Calculated properties

When C26H8Br2F14N2O4 [P-1] is calculated with HISS+SOC, the computed E_gap is 2.7 eV.
We ran RS-DDH on Mg2ZrPbO6 [R3] (+1% biaxial strain parallel to (0001)) and found that its computed E_gap is 4.3 eV.
We ran SCAN+rVV10 on ScInAl2N4 [P4/mmm] (on the lattice of ScInGa2N4) and found that its computed E_gap is 1.8 eV.
We ran B3LYP on Ge2Te5 [C2/m] (shear strain of +5.4% between the [100] and [010] directions) (remark: doubtful) and found that its computed E_gap is 1.1 eV.
When Ti6NbAl5 [Cmmm] (+2.4% biaxial strain parallel to (010)) is calculated with rMS-RPBEl, the computed E_gap is 0.0 eV.
When C15 ZrCo2 (+1.5% biaxial strain parallel to (001)) is calculated with GGA-PBEsol, the computed E_gap is 0.0 eV.
We ran HSE12 on Cr3Si-type V3Ge (shear strain of +1.12% between the [001] and [110] directions) and found that its computed E_gap is 0.0 eV. Experiment gives unstrained V3Ge (Pm-3n) a band gap of 0 eV (a metal, no gap).
When MgZn4S3Te2 [R3m] is calculated with HSE, the computed E_gap is 1.3 eV.
When TaWMo2Se8 [P-6m2] (-3% biaxial strain parallel to (0001)) is calculated with LDA, the computed E_gap is 0.0 eV.
When Pt9AuSn2 [P4/mmm] (+1% biaxial strain parallel to (001)) is calculated with HSE, the computed E_gap is 0.0 eV.
We ran EV93 on osmium hexafluoride [P-31m] and found that its computed E_gap is 0.0 eV.
We ran GGA-PBEsol on InAl5P2As4 [P3m1] (pressure: 0.5 GPa) and found that its computed E_gap is 0.6 eV.
We ran GGA-PBEsol on LiCaLuF6 [P3] (+1.6% strain applied along the [1-100] axis) and found that its computed E_gap is 7.6 eV.
When Ni8Ga [I4/mmm] is calculated with HSEsol, the computed E_gap is 0.0 eV.
When LaRh2P [Cmmm] is calculated with HSE, the computed E_gap is 0.0 eV.
When Tl2NaSbO4 [I-4] is calculated with r²SCAN (remark: doubtful: it relaxed to a cell whose proportions differ from the given one's by over 8%), the computed E_gap is 2.4 eV.